Simulation summary

## SrLa3CoTi3O12 [P1, no. 1]
r²SCAN results
volume: 12.2 Å³ per atom

## HfO2 [Pbca]
r²SCAN results
volume: 11.6 Å³ per atom
observed: volume = 11.04 Å³/atom (diffraction)

## PrB6 [Pm-3m, no. 221]
r²SCAN results
volume: 10.2 Å³ per atom
observed: volume = 10.00 Å³/atom (diffraction)

## Hf5Ta3W4C12 [C2/m]
r²SCAN results
volume: 11.2 Å³ per atom